First-principles data

When CaSrTi2O6 [Amm2] is calculated with PBEsol, the cell volume per atom is 11.7 Å3/atom. As measured, HInO2 (Pmn21) has a volume of 9.80 Å³/atom (diffraction). We ran PET-OMat-S+D3(BJ) (machine-learned potential) on pyrite-type HInO₂ and found that its cell volume per atom is 9.6 Å3/atom. When ordered Ge₀.₃₇₅Si₀.₆₂₅ [No. 25] ((001) in-plane biaxial strain of +2%) is calculated with GFN1-xTB (tight binding), the cell volume per atom is 23.2 Å3/atom. When ZrSi₂CGe₂ [No. 44] is calculated with PBEsol, the cell volume per atom is 18.5 Å3/atom. We ran CHGNet 0.3.0 (machine-learned potential) on HgZn2SeTe2 [P3m1] (remark: doubtful: it relaxed to a cell whose proportions differ from the given one's by over 8%) and found that its cell volume per atom is 29.4 Å3/atom. We ran r²SCAN on NbW₂TiO₈ [No. 47] ([010] axis strained uniaxially by +2%) and found that its cell volume per atom is 11.3 Å3/atom. We ran PBE on AlGa₄As₂Sb₃ [No. 160] and found that its cell volume per atom is 27.6 Å3/atom. When MoTiN₂ [No. 187] ((0001) in-plane biaxial strain of +2%) is calculated with CHGNet 0.3.0 (machine-learned potential), the cell volume per atom is 10.2 Å3/atom. We ran PBE on Ta₃S₄ [No. 176] and found that its cell volume per atom is 19.3 Å3/atom. When TiGeO₄ [No. 216] is calculated with PBE, the cell volume per atom is 23.1 Å3/atom. When Bi₂Pd₃S₂ [No. 166] is calculated with SevenNet-l3i5 (machine-learned potential), the cell volume per atom is 21.2 Å3/atom. When MoW₂Si₆ [No. 21] ((001) in-plane biaxial strain of +1%) is calculated with rev-vdW-DF2, the cell volume per atom is 13.7 Å3/atom. We ran PBE+D3(BJ) on Mo₂WTaSe₈ [No. 156] and found that its cell volume per atom is 20.2 Å3/atom. We ran r2SCAN+D3(BJ) on SiGeO4 [Cmmm] and found that its cell volume per atom is 8.5 Å3/atom. Experiment gives unstrained CuCsBr3 (C2221) a volume of 30.98 Å³/atom (diffraction). When CuCsBr₃ [No. 20] ((010) in-plane biaxial strain of -1%) is calculated with PET-OMAD-S (machine-learned potential), the cell volume per atom is 28.9 Å3/atom. We ran PBEsol on TiCo₆SiGe₅ [No. 183] and found that its cell volume per atom is 12.3 Å3/atom. When InAl2P3 [P3m1] is calculated with PBEsol+D3, the cell volume per atom is 22.0 Å3/atom. We ran MEAM (force field) on MnFe [No. 221] and found that its cell volume per atom is 12.0 Å3/atom. Experimentally, Sb (R-3m) has a volume of 30.21 Å³/atom (299 K, diffraction). We ran PET-OMat-S (machine-learned potential) on Sb [P4/mmm] and found that its cell volume per atom is 29.6 Å3/atom. When CuNb [No. 187] is calculated with SevenNet-0 (machine-learned potential), the cell volume per atom is 15.8 Å3/atom. We ran PBE on ordered Sn₀.₅Ge₀.₂₅Si₀.₂₅ [No. 160] ([112̄0] axis strained uniaxially by -1.2%) and found that its cell volume per atom is 28.8 Å3/atom. When Hf₂SrBaO₆ [No. 121] ((110) in-plane biaxial strain of +2%) is calculated with PBE, the cell volume per atom is 14.9 Å3/atom. When NbHf₂N₃ [No. 164] is calculated with PBEsol, the cell volume per atom is 11.1 Å3/atom. Experimentally, TaLaO4 (Cmc21) has a volume of 13.63 Å³/atom (diffraction). When orthorhombic TaLaO₄ is calculated with r²SCAN, the cell volume per atom is 13.7 Å3/atom.